Formula; Space group; Case; Functional; Remark; Result; expt.
ferroelectric orthorhombic hafnium dioxide; -; at p = 8 GPa; hybrid DFT (HSE06); -; calculated bandgap 6.1 eV; HfO2 (phase not stated) at ambient pressure: band gap 5.93 eV
CoCu; P3m1; on the lattice of CoAl; WC; -; "D(E) averaged from about 0.2 eV below to about 0.2 eV above E_F 0.674 states/eV per atom; ⟨v_F⟩ 3.982 10⁵ m/s; spin polarization near the Fermi level -48.52 %; largest local magnetic moment (spin contribution) 1.750 μB"; -
monoclinic Cr3Se4; C2/m; +2% axial strain in the [010] direction; DFT (PBE); -; "maximum distance from Se to its first-shell neighbors 2.670 Å; average transverse strain -0.568 %"; -
monoclinic In8TeSeS6; Cm; (010) biaxial strain, ε = -1.5%; DFT (PBE); -; maximum distance from Se to its first-shell neighbors 2.688 Å; -
GaS; R-3m; -2% uniaxial strain along [1-100]; PBE+D3(BJ); -; "a-axis length 3.568 Å; cell parameter along the c axis 23.16 Å; crystal density 3.921 g cm⁻³; ⟨d_NN⟩ 2.342 Å; smallest first-neighbour distance of sulfur 2.342 Å; maximum distance from S to its first-shell neighbors 2.355 Å"; "unstrained GaS (3-layer polytype, R-3m): a = 3.605, c = 23.45 Å (powder X-ray diffraction); unstrained GaS (P63/mmc): density 3.86 g/cm³ (298 K)"
diamond cubic Si; Fd-3m; -; hybrid DFT (HSE06); -; calculated bandgap 1.1 eV; band gap 1.12 eV (diamond structure)
tetragonal SnMgS2; P4/nmm; at p = 4 GPa; optB88-vdW; -; hole effective mass (harmonic mean over directions) 0.784 m0; -
high tridymite (silicon dioxide); -; at p = 4 GPa; BKS (force field); -; cell volume per atom 17 Å³ per atom; SiO2 (P63/mmc) at ambient pressure: volume 15.23 Å³/atom (diffraction)
trigonal PtZrS4; P3m1; -; MACE-MPA-0+D3(BJ) (machine-learned potential); -; bulk modulus B_0 49 GPa; -
MoWSe4; -; sheet, under an in-plane biaxial strain of +1%; PBE0@PBE; -; CBM depth below vacuum 3.3 eV; -
B1 zirconium mononitride; -; -; DFT (PBE); -; "D(E) averaged from about 0.2 eV below to about 0.2 eV above E_F 0.335 states/eV per atom; ⟨v_F⟩ 10.19 10⁵ m/s; Voigt–Reuss–Hill shear modulus 149.8 GPa; Hill-averaged Young's modulus 375.4 GPa; second-order elastic constant C11 538.8 GPa; second-order elastic constant C12 111.4 GPa"; shear modulus 159 GPa (NaCl type), Young's modulus 340 GPa (sound velocity), C11 471 GPa (rock salt), C12 88 GPa (rock salt)
hexagonal AlB5N6; P-62m; -1.5% axial strain in the [1-100] direction; rev-vdW-DF2; -; "hole effective mass (harmonic mean over directions) 1.034 m0; ΔE vs. the undeformed cell 4.559 meV atom⁻¹; axial stress under uniaxial loading (tensile positive) -10.13 GPa"; -
In3Ga4AlTe8; P3m1; -; PET-OMat-S+D3(BJ) (machine-learned potential); -; heat of formation -0.3 eV per atom; -
B2 RuSc; -; at p = 4 GPa; TPSS; -; "D(E) averaged from about 0.2 eV below to about 0.2 eV above E_F 0.843 states/eV per atom; ⟨v_F⟩ 5.502 10⁵ m/s"; -
trigonal SnCuNi2; P3m1; (0001) biaxial strain, ε = -3%; DFT (PBE); -; cell volume per atom 13 Å³ per atom; unstrained SnCuNi2 (Fm-3m): volume 13.05 Å³/atom (diffraction)
hexagonal Cu3O2Se; P-6m2; -; DFT (PBEsol); -; cell volume per atom 13 Å³ per atom; -
trigonal Zn2MgTe3; P3m1; (11-20) biaxial strain, ε = -0.8%; PET-OMat-S (machine-learned potential); -; "ΔE vs. the undeformed cell 0.848 meV atom⁻¹; average of the two in-plane principal stresses (tension taken as positive) -0.555 GPa"; -
trigonal Zr2HfSe6; P-3m1; -; DFT (r2SCAN); doubtful; D(E) averaged from about 0.2 eV below to about 0.2 eV above E_F 0.233 states/eV per atom; -
tetragonal Al10Cu2Co2Ir; P4mm; (001) biaxial strain, ε = +1%; PET-OMAD-S (machine-learned potential); -; cell volume per atom 16 Å³ per atom; -
trigonal Ge7Si5; P3m1; -; DFT (PBEsol); -; "a-axis length 3.926 Å; cell parameter along the c axis 19.47 Å; crystal density 4.145 g cm⁻³; ⟨d_NN⟩ 2.404 Å"; -
HfS2; -; sheet; DFT (PBEsol); -; E_vac − E_VBM 6.3 eV; -
MnSiCO; Cm; +1.5% biaxial strain in the (001) plane; revTPSS; -; "hole effective mass (harmonic mean over directions) 1.175 m0; largest local magnetic moment (spin contribution) 4.186 μB"; -
monoclinic AlSr4SbO8; C2/m; -; DFT (PBE); -; lowest Γ-point phonon frequency excluding acoustic modes (imaginary reported as negative) 95.64 cm⁻¹; -
SrIn2Ag; P4/mmm; +3% uniaxial strain along [100], other dimensions held; PET-OMat-S (machine-learned potential); -; lowest Γ-point phonon frequency excluding acoustic modes (imaginary reported as negative) 59.32 cm⁻¹; -
orthorhombic BiAuH4; Cmmm; at p = 1 GPa; optB88-vdW; -; D(E) averaged from about 0.2 eV below to about 0.2 eV above E_F 0.226 states/eV per atom; -
monoclinic SnGeS2; Cm; -; DFT (PBE); -; cell volume per atom 23 Å³ per atom; -
orthorhombic ZnMgO2; Cmmm; starting from Cmmm polymorph 1; DFT (PBE); -; cell volume per atom 13 Å³ per atom; -
tetragonal MoW3O12; I4mm; +1.6% axial strain in the [001] direction; rev-vdW-DF2; doubtful; hole effective mass (harmonic mean over directions) 1.588 m0; -
hexagonal cadmium(II) telluride (CdTe); P6422; +2% axial strain in the [0001] direction; DFT (PBE); -; cell volume per atom 33 Å³ per atom; unstrained CdTe (F-43m): volume 34.01 Å³/atom (diffraction)
monoclinic ZnMn2CdTe4; Cm; -; MACE-MPA-0 (machine-learned potential); -; "Voigt–Reuss–Hill shear modulus 13.31 GPa; Hill-averaged Young's modulus 35.83 GPa"; -
carbon (C); -; sheet, under an in-plane biaxial strain of -1.2%; DFT (LDA); -; "ΔE vs. the undeformed cell 10.33 meV atom⁻¹; mean in-plane 2D stress (positive = tensile) -5.318 N/m"; -
orthorhombic Pb3SrBa2O9; Cmmm; -; MACE-MPA-0 (machine-learned potential); without LO-TO splitting; top zone-centre optical mode 630 cm⁻¹; -